Calculated properties

compound	space group	case	method	remark	result	experimental value
Hf4CoBi2(100) surface	I4/mcm, #140	10.9 Å thin film	DFT (r2SCAN)	-	surface energy σ 1.3 J/m^2	-
Hf6CrSn2	P-62m, #189	-	vdW-DF-cx	-	density of states N(E) averaged over approximately E_F ± 0.4 eV 0.877 states/eV per atom	-
TaRhP	Pnma	As substituting for P, 1 in 8	MACE-MPA-0 (machine-learned potential)	-	energy of substitution 1.0 eV	-
zircon-type lutetium orthovanadate	-	Cd substituting for Lu, 1/8 substitution	DFT (r2SCAN)	-	net μ_spin per cell 1 μ_B; maximum site-projected spin moment 0.067 μ_B	-
Cu5Hg2Ga	Fmmm, #69	-	hybrid DFT (HSE06)	-	density of states N(E) averaged over approximately E_F ± 0.4 eV 0.199 states/eV per atom	-
AlB2-type titanium diboride	-	Pb substituting for Ti, 1/8 substitution	r2SCAN+SOC	-	density of states N(E) averaged over approximately E_F ± 0.4 eV 0.215 states/eV per atom	-
scandium(III) telluride	R-3, #148	-	WC	-	atomic volume 29 Å³/atom	Sc2Te3 (Fddd): volume = 29.41 Å³/atom (298 K, diffraction)
CaPtAl	-	(100) slab, approximately 7 Å thick	DFT (PBEsol)	-	work function φ 4.2 eV	-
Al7As2Sb5	Cm, #8	neutral missing Al atom (site 2 of 7), 42-atom supercell	AM05	-	maximum site-projected spin moment 0.081 μ_B	-
Mg3CdAsSe2I	P1, #1	-	DFT (r2SCAN)	-	mixing energy relative to Cd4AsSe2I and Mg4AsSe2I in the I-4 structure -5.222 meV atom⁻¹	-
Y2Cu3InGa4	C222	Zn substituting for Ga (site 1 of 3), 1 in 12	hybrid DFT (HSE06)	-	density of states N(E) averaged over approximately E_F ± 0.4 eV 0.327 states/eV per atom	-
Ca2AgGa5	P21/m	neutral C interstitial, 32-atom cell, from the pure elements	rev-vdW-DF2	doubtful: it includes the strain energy of another functional's geometry	ΔE_f 2.7 eV	-
palladium monotelluride	R3m, #160	neutral interstitial Pd, Te-rich environment, 30 atoms per supercell	hybrid DFT (HSE06)	doubtful: it includes the strain energy of another functional's geometry	ΔE_f 0.8 eV	-
K2VFCl4	P4/mmm, #123	Co substituting for vanadium, 1/4 substitution	DFT (r2SCAN)	-	a-axis length 7.229 Å; c lattice constant 3.922 Å; ⟨d⟩ from the doped site to its 2 NNs 2.117 Å; ΔV_atom/V_atom 0.122 %	-
ScCuOS(11-20) surface	R-3m, #166	9.0 Å thin film	DFT (r2SCAN)	-	surface energy σ 0.8 J/m^2	-
strontium metasilicate	P-1, #2	-	DFT (PBEsol)	-	calculated largest E_g near the Fermi energy 4.455 eV; calculated energy of the lowest unoccupied state relative to the highest occupied state 4.455 eV	-
zinc-blende aluminum antimonide	-	Pt substituting for Al, 1/27 substitution	DFT (r2SCAN)	doubtful: the moment doesn't fit the electron count, so bands are partly filled on this k-mesh	net μ_spin per cell 1.25 μ_B; maximum site-projected spin moment 0.273 μ_B	-
La2RhSe(11-20) surface	R-3m, #166	6.2 Å thin film	r2SCAN+SOC	doubtful: the average over energy may be far from the value at the Fermi level itself, and can even change the other way	density of states N(E) averaged over approximately E_F ± 0.2 eV 0.744 states/eV per atom	-
Pb4SnZnTe6	P1	neutral Pb vacancy (site 2 of 4), 36-atom cell, from the pure elements	DFT (PBEsol)	-	ΔE_f 1.5 eV	-
La4RhPd	P4/mcc, #124	-	r2SCAN+SOC	doubtful: it includes the strain energy of another functional's geometry	formation energy -0.5 eV per atom	-
HfRh3In2	Cmmm, #65	-	BLYP	doubtful: it includes the strain energy of another functional's geometry	formation energy -0.5 eV per atom	-
LiMgH3	R-3	(11-20) surface, 7.4 Å film	LAK	-	ionisation energy 5.7 eV	-
ordered W0.5Mo0.5C	Imm2, #44	-	hybrid DFT (HSE06)	doubtful: it includes the strain energy of another functional's geometry	formation energy -0.2 eV per atom	-
Sr3V2O8	R-3m	Ga substituting for V, 1 in 4	DFT (r2SCAN)	-	a-axis length 5.564 Å; c lattice constant 20.48 Å; ⟨d⟩ from the doped site to its 4 NNs 1.827 Å; ΔV_atom/V_atom 0.144 %	-
MgNi2In(10-10) surface	P63/mmc, #194	7.4 Å thin film	PET-OMat-S (machine-learned potential)	-	surface energy σ 1.5 J/m^2	-
CuSiF6	P-1	O substituting for F (site 1 of 3), 4.17% O	DFT (PBEsol)	-	net μ_spin per cell 5 μ_B; maximum site-projected spin moment 0.801 μ_B	-
CoAg2Al2	R3m, #160	-	MACE-MPA-0 (machine-learned potential)	-	formation energy 0.0 eV per atom	-
4Ha-tantalum diselenide	-	Ru substituting for Ta (site 1 of 3), 1/16 substitution	HSE06+D3(BJ)	doubtful: the cells may differ in a second way, such as a distortion that only some of them made, so their differences needn't come from the stated change	energy of substitution 0.3 eV	-
AuSn5P4(100) surface	I4/mmm, #139	3.9 Å thin film	DFT (PBEsol)	-	surface energy σ 0.5 J/m^2	-
Y3AlN	Pm-3m	Zn substituting for Al, 1 in 7	DFT (r2SCAN)	-	density of states N(E) averaged over approximately E_F ± 0.4 eV 0.365 states/eV per atom	-
LiNbO3-type magnesium metastannate(11-20) surface	-	5.3 Å thin film	hybrid DFT (HSE06)	-	surface energy σ 1.5 J/m^2	-
GaAlSe3	Cmc21, #36	-	r2SCAN+D4	doubtful: it includes the strain energy of another functional's geometry	formation energy -0.8 eV per atom	-